Relaxed structures from a DFT study of interstitial Fe in ZnO (P63mc)

They can include metastable forms, forms that only their symmetry keeps from distorting, and reference structures, such as a clean host or a free molecule. Many lattices were held, and may come from another functional.

A supercell with the defect (1 Fe, 36 O and 36 Zn atoms, charge +2, net moment 4 μB), relaxed in r2SCAN:
73
Lattice="9.7223 0 0 4.8612 8.4198 0 0 0 10.4402" pbc="T T T"
Zn 8.084 4.669 0.037
Zn 11.348 4.681 0.018
Zn 9.726 7.489 0.018
Zn 12.92 7.461 0.012
Zn 1.775 1.024 1.724
O 3.379 1.951 1.843
O 6.393 1.905 1.93
O 4.846 4.584 1.93
O 9.686 1.772 2.033
O 11.314 4.638 1.996
O 8.095 4.673 2.012
O 6.378 7.501 2.032
O 9.674 7.479 1.996
O 12.935 7.468 2.015
Zn 7.897 0.94 2.504
Zn 4.764 6.369 2.505
Zn 4.834 0.913 2.632
Zn 3.208 3.73 2.632
Zn 6.48 3.741 2.616
Zn 9.697 3.702 2.634
Zn 8.056 6.546 2.633
Zn 11.277 6.51 2.606
Fe 0.41 0.238 3.576
O 8.235 0.928 4.527
O 4.92 6.669 4.528
O 4.88 0.949 4.597
O 9.734 3.746 4.606
O 3.261 3.753 4.596
O 6.5 3.754 4.584
O 8.111 6.558 4.605
O 11.353 6.556 4.576
O 1.575 0.91 4.872
Zn 3.267 1.887 5.245
Zn 6.524 1.878 5.182
Zn 4.887 4.712 5.182
Zn 8.119 4.688 5.227
Zn 11.355 4.695 5.219
Zn 9.742 7.487 5.218
Zn 12.931 7.467 5.255
Zn 9.688 2.026 5.473
Zn 6.597 7.377 5.473
O 6.513 1.87 7.148
O 4.876 4.705 7.148
O 3.241 1.872 7.237
O 8.111 4.683 7.2
O 11.326 4.685 7.187
O 9.72 7.466 7.187
O 12.954 7.479 7.206
O 9.718 1.878 7.391
O 6.486 7.476 7.391
Zn 4.894 0.92 7.753
Zn 6.484 3.743 7.785
Zn 3.244 3.778 7.753
Zn 11.329 6.541 7.846
Zn 8.062 0.907 7.87
Zn 1.648 0.951 7.921
Zn 9.723 3.8 7.893
Zn 4.817 6.528 7.87
Zn 8.153 6.519 7.893
O 4.904 0.894 9.732
O 3.225 3.802 9.732
O 8.066 0.907 9.848
O 6.49 3.748 9.767
O 4.817 6.534 9.848
O 11.321 6.538 9.822
O 9.714 3.757 9.865
O 8.11 6.535 9.865
O 1.641 0.948 9.995
Zn 3.402 1.966 10.254
Zn 6.452 1.894 10.39
Zn 9.629 1.903 10.371
Zn 4.865 4.643 10.39
Zn 6.461 7.389 10.37

A supercell with the defect (1 Fe, 96 O and 96 Zn atoms, charge +2, net moment 4 μB), relaxed in r2SCAN:
193
Lattice="12.9631 0 0 6.4815 11.2264 0 0 0 15.6603" pbc="T T T"
Zn 11.327 4.692 -0.001
Zn 9.726 7.464 -0.001
Zn 1.789 1.033 1.733
O 9.608 1.925 1.926
O 3.396 1.961 1.854
O 6.471 7.359 1.926
O 12.928 1.782 2.022
O 6.472 1.875 1.963
O 14.564 4.644 1.98
O 4.86 4.667 1.963
O 8.09 4.671 1.963
O 11.348 4.66 1.984
O 9.709 7.497 1.984
O 12.955 7.48 1.978
O 16.194 7.475 1.978
O 8.007 10.305 2.022
O 11.304 10.29 1.98
O 14.57 10.287 1.978
O 17.831 10.295 2.008
Zn 11.119 0.967 2.492
Zn 6.397 9.146 2.493
Zn 4.888 0.923 2.621
Zn 8.043 0.92 2.612
Zn 6.475 3.738 2.6
Zn 12.952 3.722 2.629
Zn 3.244 3.771 2.621
Zn 9.704 3.778 2.611
Zn 4.819 6.505 2.612
Zn 8.124 6.515 2.61
Zn 11.338 6.546 2.599
Zn 14.564 6.532 2.6
Zn 12.939 9.347 2.6
Zn 16.165 9.333 2.611
Zn 9.699 9.356 2.629
Fe 0.373 0.216 3.548
O 11.459 0.919 4.513
O 6.525 9.465 4.513
O 4.855 0.939 4.59
O 8.132 0.938 4.585
O 3.241 3.736 4.591
O 6.487 3.745 4.58
O 9.74 3.737 4.586
O 12.968 3.765 4.6
O 4.879 6.574 4.585
O 8.105 6.567 4.586
O 11.352 6.554 4.577
O 14.592 6.551 4.579
O 9.745 9.348 4.6
O 12.969 9.362 4.579
O 16.213 9.361 4.585
O 1.561 0.901 4.816
Zn 3.253 1.879 5.24
Zn 6.493 1.875 5.218
Zn 9.749 1.87 5.206
Zn 4.871 4.686 5.218
Zn 8.106 4.68 5.213
Zn 11.338 4.706 5.233
Zn 14.601 4.698 5.24
Zn 6.494 7.509 5.206
Zn 9.744 7.466 5.233
Zn 12.973 7.49 5.214
Zn 16.203 7.483 5.221
Zn 11.369 10.297 5.241
Zn 14.582 10.29 5.222
Zn 17.787 10.27 5.279
Zn 12.92 2.029 5.431
Zn 8.217 10.175 5.431
O 3.238 1.869 7.217
O 6.487 1.867 7.191
O 9.753 1.86 7.174
O 4.861 4.684 7.191
O 8.112 4.683 7.186
O 11.352 4.678 7.205
O 14.584 4.675 7.213
O 6.487 7.516 7.174
O 9.727 7.492 7.205
O 12.966 7.486 7.189
O 16.21 7.491 7.192
O 11.341 10.293 7.213
O 14.592 10.292 7.193
O 17.835 10.297 7.224
O 12.954 1.886 7.336
O 8.11 10.275 7.336
Zn 4.867 0.941 7.845
Zn 8.113 0.939 7.817
Zn 3.248 3.744 7.845
Zn 6.487 3.745 7.808
Zn 9.726 3.738 7.823
Zn 4.87 6.556 7.817
Zn 8.1 6.554 7.823
Zn 11.35 6.553 7.835
Zn 14.587 6.557 7.827
Zn 12.973 9.355 7.827
Zn 16.197 9.351 7.845
Zn 1.639 0.946 7.909
Zn 11.326 0.926 7.913
Zn 12.965 3.788 7.91
Zn 6.465 9.345 7.913
Zn 9.763 9.333 7.91
O 4.858 0.939 9.825
O 8.114 0.936 9.794
O 3.242 3.738 9.825
O 6.487 3.746 9.782
O 9.726 3.74 9.8
O 4.867 6.559 9.794
O 8.101 6.554 9.8
O 11.344 6.55 9.809
O 14.585 6.554 9.802
O 12.968 9.354 9.802
O 16.209 9.358 9.815
O 1.624 0.938 9.885
O 11.346 0.935 9.876
O 12.962 3.742 9.872
O 6.482 9.359 9.876
O 9.721 9.355 9.871
Zn 6.494 1.88 10.407
Zn 4.874 4.684 10.408
Zn 8.103 4.679 10.416
Zn 14.591 4.694 10.442
Zn 9.724 7.469 10.45
Zn 12.966 7.486 10.438
Zn 16.206 7.483 10.431
Zn 11.36 10.29 10.441
Zn 14.584 10.293 10.431
Zn 3.251 1.877 10.48
Zn 9.712 1.882 10.454
Zn 12.967 1.874 10.501
Zn 11.33 4.687 10.45
Zn 6.485 7.471 10.454
Zn 8.106 10.293 10.501
Zn 17.811 10.284 10.48
O 6.491 1.88 12.387
O 9.716 1.875 12.434
O 4.874 4.682 12.387
O 8.099 4.676 12.397
O 11.337 4.681 12.428
O 14.571 4.688 12.42
O 6.482 7.477 12.434
O 9.722 7.478 12.428
O 12.958 7.481 12.417
O 16.195 7.482 12.412
O 11.346 10.274 12.419
O 14.578 10.284 12.411
O 3.239 1.87 12.48
O 12.968 1.862 12.506
O 8.096 10.3 12.505
O 17.81 10.283 12.46
Zn 4.898 0.919 12.993
Zn 8.09 0.926 13.022
Zn 11.317 0.927 13.048
Zn 6.482 3.742 13.024
Zn 3.245 3.782 12.993
Zn 9.712 3.753 13.032
Zn 12.957 3.764 13.044
Zn 4.847 6.542 13.022
Zn 8.107 6.535 13.032
Zn 11.345 6.55 13.05
Zn 14.576 6.556 13.047
Zn 6.461 9.337 13.048
Zn 9.738 9.339 13.043
Zn 12.966 9.345 13.046
Zn 1.629 0.94 13.102
Zn 16.18 9.342 13.053
O 4.919 0.9 14.978
O 8.087 0.915 15.003
O 6.476 3.739 15.011
O 3.239 3.81 14.978
O 9.72 3.758 15.016
O 12.955 3.753 15.043
O 4.835 6.546 15.004
O 8.114 6.54 15.015
O 11.342 6.549 15.034
O 14.571 6.548 15.03
O 9.727 9.343 15.043
O 12.956 9.346 15.029
O 16.185 9.345 15.041
O 11.299 0.919 15.057
O 6.445 9.326 15.056
O 1.64 0.947 15.208
Zn 3.41 1.969 15.477
Zn 6.501 1.875 15.646
Zn 9.662 1.896 15.594
Zn 12.866 1.909 15.583
Zn 4.875 4.693 15.647
Zn 8.092 4.673 15.643
Zn 6.472 7.421 15.594
Zn 8.086 10.189 15.583
Zn 17.788 10.271 15.649
Zn 14.58 4.69 15.657
Zn 12.96 7.483 15.656
Zn 16.19 7.472 15.651
Zn 11.351 10.281 15.657
Zn 14.566 10.285 15.651

A supercell with the defect (1 Fe, 36 O and 36 Zn atoms, charge +2, net moment 4 μB), relaxed in HSE06 with r2SCAN's correction to the forces for the k-mesh:
73
Lattice="9.7644 0 0 4.8822 8.4562 0 0 0 10.4873" pbc="T T T"
Zn 8.12 4.689 0.038
Zn 11.395 4.701 0.018
Zn 9.768 7.52 0.018
Zn 12.982 7.496 0.015
Zn 1.775 1.024 1.701
O 6.421 1.912 1.942
O 3.38 1.952 1.853
O 4.866 4.605 1.941
O 9.738 1.777 2.046
O 8.13 4.694 2.023
O 11.367 4.665 2.007
O 6.408 7.545 2.046
O 9.723 7.512 2.007
O 13.009 7.511 2.031
Zn 7.931 0.957 2.517
Zn 4.794 6.39 2.516
Zn 4.85 0.92 2.64
Zn 3.222 3.74 2.64
Zn 9.745 3.725 2.65
Zn 6.508 3.757 2.628
Zn 11.338 6.546 2.624
Zn 8.099 6.577 2.65
Fe 0.386 0.223 3.585
O 8.27 0.928 4.549
O 4.938 6.698 4.548
O 4.898 0.951 4.616
O 3.271 3.767 4.616
O 6.526 3.768 4.605
O 9.774 3.765 4.631
O 8.147 6.583 4.631
O 11.404 6.585 4.602
O 1.576 0.91 4.88
Zn 6.543 1.886 5.21
Zn 4.904 4.724 5.21
Zn 11.402 4.716 5.245
Zn 9.784 7.518 5.245
Zn 3.273 1.891 5.265
Zn 8.15 4.706 5.254
Zn 12.986 7.498 5.288
Zn 9.742 2.03 5.485
Zn 6.628 7.422 5.485
O 6.539 1.878 7.185
O 4.896 4.724 7.185
O 8.146 4.703 7.237
O 11.377 4.707 7.224
O 9.765 7.499 7.224
O 13.013 7.513 7.246
O 3.256 1.88 7.269
O 9.76 1.891 7.413
O 6.517 7.507 7.413
Zn 4.913 0.924 7.793
Zn 3.257 3.792 7.793
Zn 6.513 3.76 7.824
Zn 8.101 0.916 7.902
Zn 1.652 0.953 7.935
Zn 9.766 3.816 7.926
Zn 8.188 6.549 7.926
Zn 4.844 6.557 7.903
Zn 11.38 6.571 7.886
O 4.922 0.901 9.781
O 3.24 3.813 9.781
O 6.516 3.763 9.817
O 8.101 0.913 9.892
O 9.755 3.772 9.909
O 4.84 6.56 9.892
O 8.143 6.563 9.909
O 11.375 6.568 9.873
O 1.643 0.95 10.036
Zn 3.412 1.971 10.301
Zn 6.479 1.9 10.438
Zn 9.667 1.912 10.412
Zn 4.884 4.662 10.437
Zn 6.488 7.418 10.412

A supercell with the defect (1 Fe, 36 O and 36 Zn atoms, charge +2, net moment 4 μB), relaxed in PBEsol with r2SCAN's correction to the forces for the k-mesh:
73
Lattice="9.708 0 0 4.854 8.4074 0 0 0 10.449" pbc="T T T"
Zn 8.07 4.66 0.036
Zn 11.327 4.671 0.02
Zn 12.898 7.448 0.007
Zn 9.708 7.476 0.019
Zn 1.779 1.025 1.744
O 3.383 1.953 1.839
O 6.391 1.897 1.935
O 4.838 4.587 1.935
O 9.668 1.769 2.043
O 11.291 4.627 1.995
O 8.08 4.664 2.008
O 12.897 7.446 2.002
O 6.367 7.487 2.042
O 9.652 7.465 1.995
Zn 7.89 0.922 2.518
Zn 4.745 6.372 2.518
Zn 4.83 0.908 2.633
Zn 3.202 3.729 2.633
Zn 6.468 3.734 2.619
Zn 9.677 3.695 2.638
Zn 8.04 6.531 2.638
Zn 11.25 6.495 2.612
Fe 0.422 0.247 3.585
O 8.225 0.923 4.533
O 4.912 6.661 4.534
O 4.876 0.946 4.597
O 6.492 3.749 4.585
O 9.72 3.748 4.607
O 3.257 3.751 4.597
O 8.105 6.545 4.607
O 11.339 6.548 4.58
O 1.586 0.917 4.862
Zn 6.517 1.876 5.188
Zn 4.883 4.706 5.188
Zn 8.105 4.68 5.24
Zn 11.34 4.691 5.227
Zn 9.73 7.476 5.227
Zn 3.277 1.893 5.253
Zn 12.916 7.457 5.267
Zn 9.676 2.025 5.463
Zn 6.589 7.368 5.462
O 3.239 1.87 7.239
O 6.502 1.868 7.153
O 4.869 4.697 7.153
O 8.098 4.675 7.209
O 11.308 4.676 7.193
O 9.704 7.455 7.193
O 12.934 7.468 7.216
O 9.706 1.874 7.379
O 6.476 7.468 7.379
Zn 4.888 0.918 7.764
Zn 6.472 3.736 7.798
Zn 3.24 3.774 7.765
Zn 1.646 0.949 7.922
Zn 8.053 0.909 7.875
Zn 9.707 3.789 7.901
Zn 4.815 6.52 7.875
Zn 8.136 6.511 7.9
Zn 11.31 6.53 7.854
O 4.899 0.892 9.74
O 3.221 3.799 9.741
O 6.477 3.741 9.777
O 11.299 6.525 9.826
O 8.057 0.906 9.85
O 9.697 3.746 9.871
O 4.812 6.527 9.85
O 8.092 6.526 9.871
O 1.639 0.947 9.993
Zn 3.395 1.962 10.26
Zn 6.446 1.889 10.406
Zn 9.618 1.894 10.392
Zn 4.858 4.641 10.406
Zn 6.449 7.384 10.392
